Computed values

Within DFT-PBEsol, Rb₃KCu₂P₂ in Pm, No. 6 is found to have a volume of 27.6 Å³ per atom.
Within WC, tetragonal MoGe₂ ((100) plane strained biaxially by +1.2%) is found to have a volume of 15.2 Å³ per atom. Experimentally, unstrained MoGe2 (Pnma) has a volume of 15.65 Å³/atom (diffraction).
Within DFT-PBEsol, Ca₂Au₂Cu₃ in C2/m, No. 12 (-1.2% axial strain in the [001] direction) is found to have a volume of 18.4 Å³ per atom.
Sn₄Si₃Ge in P3m1, No. 156 ((0001) plane strained biaxially by +1.5%) was studied in GFN1-xTB (tight binding), where its volume equals 27.8 Å³ per atom.
Pd₄Ag₅ in C2/m, No. 12 ((001) plane strained biaxially by +0.75%) was studied in PET-MAD-S 1.6 (machine-learned potential), where its volume equals 16.3 Å³ per atom.
Sr₂Rh₂Ni in Immm, No. 71 was studied in PET-OMat-S (machine-learned potential), where its volume equals 22.0 Å³ per atom.
Within PET-MAD-S 1.6 (machine-learned potential), GeSe2 in P3121 is found to have a volume of 27.3 Å³ per atom.
Au₆In₅ in C2/m, No. 12 (-3% axial strain in the [100] direction) was studied in TM (remark: doubtful: it relaxed to a cell whose proportions differ from the given one's by over 8%), where its volume equals 20.1 Å³ per atom.
Within DFT-PBEsol, stannite Ag₂ZnSiSe₄ is found to have a volume of 23.5 Å³ per atom.
TaW3Cu2 in Cmmm was studied in PET-MAD-S 1.6 (machine-learned potential), where its volume equals 14.9 Å³ per atom.
K₂CaH₄ in I4/mmm, No. 139 was studied in DFT-PBEsol, where its volume equals 18.9 Å³ per atom.
Within r²SCAN+D3(BJ)-ATM, AgTeS₂ in Pmn2₁, No. 31 (at 1 GPa) is found to have a volume of 23.5 Å³ per atom.
NbP₂ in C2/m, No. 12 ((010) plane strained biaxially by -3%) was studied in vdW-DF, where its volume equals 16.2 Å³ per atom.
NbV₂Ge₆ in C222, No. 21 ((010) plane strained biaxially by -0.75%) was studied in DFT (r2SCAN), where its volume equals 14.9 Å³ per atom.
Within DFT (r2SCAN), Sc₈Fe₃RuPd₄ in I4/mmm, No. 139 is found to have a volume of 16.5 Å³ per atom.
Within DFT (LDA), Mg₂Ir₃Ga in R-3m, No. 166 is found to have a volume of 15.8 Å³ per atom.
TiCu₂ in Cmcm, No. 63 (+1.5% axial strain in the [001] direction) was studied in DFT (r2SCAN), where its volume equals 13.2 Å³ per atom.
Within DFT (r2SCAN), Ti₆NbAl₅ in P2/m, No. 10 (at 8 GPa) is found to have a volume of 15.4 Å³ per atom.
Within MACE-MPA-0 (machine-learned potential), In₂CN₂O₂ in P6₃/mmc, No. 194 is found to have a volume of 12.9 Å³ per atom.
Within HSE06+D3(BJ), C10H4As2S2 in P21/c is found to have a volume of 12.1 Å³ per atom.
Within DFT-PBEsol, TiV₃Sn₂Ge₂ in P3m1, No. 156 is found to have a volume of 17.3 Å³ per atom.
AgSc3As2Te2 in P-4m2 was studied in DFT (r2SCAN), where its volume equals 28.8 Å³ per atom.
Within PET-OMat-S (machine-learned potential), D1a WNi₄ is found to have a volume of 11.7 Å³ per atom. When it is measured, the volume is 11.67 Å³/atom (diffraction).
Within SevenNet-0 (machine-learned potential), FeV₂Si₂ in P4/mbm, No. 127 (remark: doubtful: it relaxed to a cell whose proportions differ from the given one's by over 8%) is found to have a volume of 12.6 Å³ per atom.